DFT results

Experiment gives Sb2Se2S (alloy, Pnma) a band gap of 1.25 eV (nanostructure, optical absorption). When Sb2Se2S (R3m) is calculated with sX-LDA, the calculated VBM–CBM gap is 0.38 eV.
We ran HSE06 hybrid DFT on NaCu2VS4 (P-42m) (-1.2% uniaxial strain along [110]) and found that its calculated VBM–CBM gap is 1.98 eV.
When SnPb4S2Te3 (I4mm) (+1.6% biaxial strain in the (001) plane, other dimensions held) is calculated with HSE06 hybrid DFT, the calculated VBM–CBM gap is 0.45 eV.
We ran revPBE0 on C6H18BGaO (P21/c) (at 1 GPa) and found that its calculated VBM–CBM gap is 7.94 eV.
When La3LuPt4Sn2 (Amm2) is calculated with r2SCAN meta-GGA, the calculated VBM–CBM gap is 0.00 eV.
We ran r2SCAN meta-GGA on CsPbInCl6 (P312) (+1.5% biaxial strain in the (0001) plane) and found that its calculated VBM–CBM gap is 3.94 eV.
When Ta2CrTe6 (C2/m) is calculated with PBEsol+DMFT, the calculated VBM–CBM gap is 0.00 eV.
When SnPbAs2 (R3m) (+2.4% shear strain between [11-20] and [1-100]) is calculated with HSE06 hybrid DFT, the calculated VBM–CBM gap is 0.00 eV.
We ran PBE0 on Li2FeO4 (Cmcm) (remark: not the ground state; doubtful) and found that its calculated VBM–CBM gap is 3.13 eV.
When Pt2Al3 (P-3m1) is calculated with HSE03, the calculated VBM–CBM gap is 0.00 eV.
When Ga2NSb (P3m1) (at 15 GPa) is calculated with TPSS, the calculated VBM–CBM gap is 0.00 eV.
When C3H9Br2ITe (C2/c) is calculated with PBEsol0, the calculated VBM–CBM gap is 3.84 eV.
We ran HSE06 hybrid DFT on Ca2MnBiO6 (C2/m) (-0.8% uniaxial strain along [010]) and found that its calculated VBM–CBM gap is 0.00 eV.
When TiMoGe2Si2 (F222) is calculated with optB88-vdW, the calculated VBM–CBM gap is 0.00 eV.
When P4SO6 (P21/c) (at 1 GPa) is calculated with HSE06+D3(BJ), the calculated VBM–CBM gap is 4.30 eV.
We ran PBEsol+DMFT on FePSe (Immm) and found that its calculated VBM–CBM gap is 0.00 eV.